Computed values

1. AgF₃LiN₃Nb₂ [C2, monoclinic]: DFT-LDA (remark: doubtful: it includes the strain energy of another functional's geometry) formation energy -1.68 eV/atom
2. Br₄ClI₃In₄Tl₄ [I4mm, tetragonal]: DFT-LDA formation energy -0.87 eV/atom
3. HfN₂W [P6̄m2, hexagonal]: DFT (PBEsol) formation energy -1.10 eV/atom
4. W2HfSnS8 [Pmm2]: DFT-LDA formation energy -0.79 eV/atom
5. NaO₂Sb [C2/c, monoclinic]: DFT-LDA formation energy -1.57 eV/atom
6. Al₃Ga₃P₄Sb₂ [Cm, monoclinic]: DFT (PBEsol) formation energy -0.33 eV/atom
7. GaZr₂ [I4/mcm, tetragonal]: DFT-LDA (remark: doubtful: it includes the strain energy of another functional's geometry) formation energy -0.53 eV/atom; vs experiment: formation enthalpy = -160 kJ/mol (give or take 0.022, by direct synthesis calorimetry)
8. AuCuSb2 [P-3m1]: PET-OMAD-S (machine-learned potential) formation energy -0.04 eV/atom